Formula	Symmetry	System	Method	Calculated smallest direct gap [eV]	measured
tetragonal PbTiO$_{3}$	P4mm	+1% biaxial strain in the (001) plane	PBE0	4.700	-
monoclinic Ge$_{2}$Bi$_{2}$S$_{2}$Te$_{3}$	Cm	-	PBE0@PBE	1.728	-
monoclinic GeSi$_{3}$O$_{8}$	C2	-1.5% uniaxial strain along [010], other dimensions held	optB88-vdW	4.785	-
tetragonal ZrTiO$_{4}$	I$\bar{4}$m2	+1.5% uniaxial strain along [001]	HSEsol	3.891	unstrained ZrTiO4 (alloy, Pbcn): band gap 3.65 eV (diffuse reflectance at room temperature)
cubic Ba$_{2}$LuSbO$_{6}$	Fm$\bar{3}$m	-	HSE06@PBE	5.408	-
rhombohedral MgZnSe$_{2}$	R$\bar{3}$m	-	DFT (PBEsol)	0.574	-
tetragonal ScLiZr$_{2}$O$_{6}$	I$\bar{4}$2m	-	r2SCAN meta-GGA	3.700	-
AlSb	F-43m	+1% uniaxial strain along [111]	HSE06 hybrid DFT	2.249	unstrained AlSb (F-43m): smallest direct gap 2.22 eV
Mg2SnGeO4	Cm	-3% uniaxial strain along [100]	DFT-LDA	2.030	-
cubic Mg$_{2}$Sn	-	at 2 GPa	r2SCAN meta-GGA	2.204	Mg2Sn (Fm-3m) at ambient pressure: smallest direct gap 1.2 eV
α-GaN	-	-	DFT (PBE)	1.711	band gap 3.39 eV (bulk)
InGaAl2N4	P-42m	at 5 GPa	HSE06 hybrid DFT	3.155	-